Formula; Symmetry; System; Theory; Remark; Result; experiment
SnGeSi4N8; Pm; under uniaxial strain of +1.5% in the [001] direction; DFT (PBEsol); -; "lattice constant a 7.754 Å; lattice constant b 3.015 Å; lattice constant c 8.019 Å; density 4.214 g/cm³; mean distance to the nearest neighbour 1.765 Å; shortest distance from N to its first shell of neighbours 1.699 Å"; -
WC-type niobium(III) nitride; -; (0001) in-plane biaxial strain of +2%; DFT (PBEsol); -; "lattice constant a 2.992 Å; lattice constant c 2.836 Å; density 8.073 g/cm³; mean distance to the nearest neighbour 2.235 Å; shortest distance from N to its first shell of neighbours 2.235 Å; longest distance from N to its first shell of neighbours 2.235 Å"; "unstrained NbN (WC type, P-6m2): a = 2.95, c = 2.772 Å (N-deficient, NbN0.80-NbN0.90); unstrained NbN (phase not stated): density 8 g/cm³"
Ti2RuIrO8; Cmm2; -; DFT (PBE); -; "lattice constant a 6.589 Å; lattice constant b 6.591 Å; lattice constant c 5.965 Å; density 6.628 g/cm³; mean distance to the nearest neighbour 1.953 Å; shortest distance from Ti to its first shell of neighbours 1.929 Å"; -
InScSi2O7; C2; -; DFT (PBE); -; "lattice constant a 6.646 Å; lattice constant b 8.661 Å; lattice constant c 4.749 Å; density 4.089 g/cm³; mean distance to the nearest neighbour 1.728 Å; β of the conventional cell 103.0 °"; -
ordered Sn0.25Si0.25Ge0.5; R3m; -; DFT (PBE); -; "lattice constant a 4.173 Å; lattice constant c 20.52 Å; density 4.701 g/cm³; mean distance to the nearest neighbour 2.489 Å; shortest distance from Ge to its first shell of neighbours 2.414 Å; longest distance from Ge to its first shell of neighbours 2.687 Å"; -
D03 GaFe3; -; -; DFT (PBEsol); -; "lattice constant a 5.698 Å; density 8.520 g/cm³; mean distance to the nearest neighbour 2.467 Å"; a = 5.812 Å
PrFe2GaP; I4mm; -; DFT-LDA; doubtful; "lattice constant a 3.931 Å; lattice constant c 9.802 Å; density 7.745 g/cm³; mean distance to the nearest neighbour 2.376 Å"; -
CoNaS2O8; Pnnm; -; PBE+U; -; "lattice constant a 4.675 Å; lattice constant b 9.983 Å; lattice constant c 6.804 Å"; -